First-principles data

Q: What does r2SCAN+D3(BJ)-ATM give for strontium scandate in Cmcm?
A: The ε_∞ (isotropic average) is 4.203 and the n_∞ (orientational average) is 2.050.

Task: estimate the DFT (r2SCAN) result for ZrHgCu₂Se₂Te₂ in Fmm2 (biaxially strained by +2% in the (100) plane).
Answer: cell length a 8.276 Å, cell parameter along the b axis 8.770 Å, cell length c 12.25 Å, density 6.214 g/cc, average nearest-neighbour interatomic distance 2.544 Å and d_min(Se–first shell) 2.440 Å

Q: What does SCAN give for In₂NAs in P4̄m2?
A: The D(E) averaged from about 0.2 eV below to about 0.2 eV above E_F is 0.139 states/eV per atom.

Task: estimate the DFT (r2SCAN) result for BeNaAs in P4/nmm (remark: doubtful: two programs disagree under PBEsol).
Answer: κ_L along the c axis at 300 K 3.571 W/m·K

Q: What does AM05 give for AuCuLa₂ in R3̄m (using the La₂PtAu cell parameters)?
A: The D(E) averaged from about 0.2 eV below to about 0.2 eV above E_F is 1.694 states/eV per atom and the ⟨v_F⟩ is 2.001 10⁵ m/s.

Q: What does DFT (r2SCAN) give for Al₈CoFeMn₂ in I4/mmm (remark: doubtful)?
A: The cell volume per atom is 13.3 Å3/atom.

Task: estimate the B1WC result for zinc-blende ZnSe in F-43m.
Answer: computed band gap E_g 2.23 eV
Experimentally, ZnSe (F-43m) has a band gap of 2.7 eV (zincblende, 298 K).

Q: What does r2SCAN+D4 give for CdHg2Zn2Se5 in R3m?
A: The average electron effective mass is 0.04 m_e.

Q: What does hybrid DFT (HSE06) give for magnetite (ferrosoferric oxide) (pressure: 10 GPa)?
A: The computed band gap E_g is 0.00 eV.

Task: estimate the DFT (PBEsol) result for perovskite potassium trifluorozincate (biaxially strained by -1.5% in the (001) plane).
Answer: strain-induced change in total energy 3.513 meV atom⁻¹ and mean in-plane stress (negative in compression) -2.456 GPa

Q: What does PBEsol+SOC give for CuNiSr₂ in R3m?
A: The computed band gap E_g is 0.00 eV.

Task: estimate the DFT (r2SCAN) result for Mg₂HgS₃ in Cm.
Answer: cell volume per atom 23.8 Å3/atom

Task: estimate the LDA+SOC result for Hg3SbS4 in P-43m.
Answer: D(E) averaged from about 0.2 eV below to about 0.2 eV above E_F 0.590 states/eV per atom

Task: estimate the r2SCAN+D3(BJ) result for KS in P63/mmc.
Answer: ε_∞ (isotropic average) 3.190 and n_∞ (orientational average) 1.786

Q: What does hybrid DFT (HSE06) give for InB₃P₃Sb in P3m1?
A: The computed band gap E_g is 0.00 eV.

Task: estimate the r2SCAN-L result for BiCoS in Pmn2₁ (biaxially strained by +1.5% in the (010) plane).
Answer: D(E) averaged from about 0.2 eV below to about 0.2 eV above E_F 0.319 states/eV per atom, strain-induced change in total energy 3.880 meV atom⁻¹ and mean in-plane stress (negative in compression) 2.505 GPa

Q: What does DFT (PBEsol) give for W₅Nb₃ in Im3̄m?
A: The D(E) averaged from about 0.2 eV below to about 0.2 eV above E_F is 0.465 states/eV per atom, the Hill shear modulus is 112.2 GPa, the Hill Young's modulus E_H is 295.6 GPa, the c11 is 456.7 GPa, the c12 is 176.4 GPa and the c44 is 96.62 GPa.

Q: What does SCAN give for VTa₂SiC₄ in P3m1 (remark: doubtful: it includes the strain energy of another functional's geometry)?
A: The ΔH_f is 0.01 eV per atom.

Q: What does DFT (r2SCAN) give for ZnMgLa₂N in P4/mmm (pressure: 3 GPa)?
A: The D(E) averaged from about 0.2 eV below to about 0.2 eV above E_F is 0.656 states/eV per atom.

Q: What does PET-OMat-S+D3(BJ) (machine-learned potential) give for CuPN2 in I-42d (-2.4% biaxial strain in the (110) plane)?
A: The cell volume per atom is 9.2 Å3/atom.

Q: What does DFT (r2SCAN) give for wolframite-type MgWO4 in P2/c (-1% biaxial strain in the (001) plane)?
A: The strain-induced change in total energy is 1.896 meV atom⁻¹ and the mean in-plane stress (negative in compression) is -2.830 GPa.

Q: What does GW (G0W0 from r2SCAN) give for BiIn₂SbSe₄Te₂ in Cm?
A: The computed minimum direct band gap is 0.949 eV.

Q: What does DFT (PBEsol) give for Cu3AsTe2Se2 in C2?
A: The minimum optical phonon frequency ω_min at the Γ point (imaginary modes negative) is 56.48 cm^-1.

Q: What does DFT (r2SCAN) give for Sr2MgZn in R3m?
A: The electrical resistivity at 300 K is 34.6 μΩ·cm.

Q: What does DFT (r2SCAN) give for Ga3BP4 in R3m (-2% uniaxial strain along [0001]) (remark: without LO-TO splitting)?
A: The highest optical phonon frequency at Γ is 746 cm^-1.

Q: What does DFT (PBEsol) give for Rb2PdO2 in Immm?
A: The speed of sound (shear waves, polycrystal) is 2.093 km s⁻¹ and the elastic-constant Debye temperature T_D is 268.3 K.

Q: What does vdW-DF3-opt1 give for indium(III) antimonide-I (biaxially strained by +4.5% in the (111) plane)?
A: The strain-induced change in total energy is 32.18 meV atom⁻¹ and the mean in-plane stress (negative in compression) is 3.126 GPa.

Q: What does DFT (PBEsol) give for AlNaTe₂ in P4̄m2?
A: The c44 is 0.05 GPa.

Q: What does DFT (PBEsol) give for TiAl3-type Ni₃Ta (biaxially strained by -2.4% in the (001) plane)?
A: The cell volume per atom is 11.6 Å3/atom.
In the lab, unstrained Ni3Ta (I4/mmm) shows a volume of 12.26 Å³/atom (diffraction).

Task: estimate the DFT (r2SCAN) result for aluminium telluride in I4₁md.
Answer: cell volume per atom 35.9 Å3/atom

Task: estimate the DFT-LDA result for CoAuK₂O₄ in Pm.
Answer: highest spin magnetic moment among all atomic sites 1.472 μ_B

Q: What does PET-OMat-S (machine-learned potential) give for alpha-HfBaP₂O₈ (uniaxial [001] strain of +0.75%)?
A: The cell volume per atom is 15.5 Å3/atom.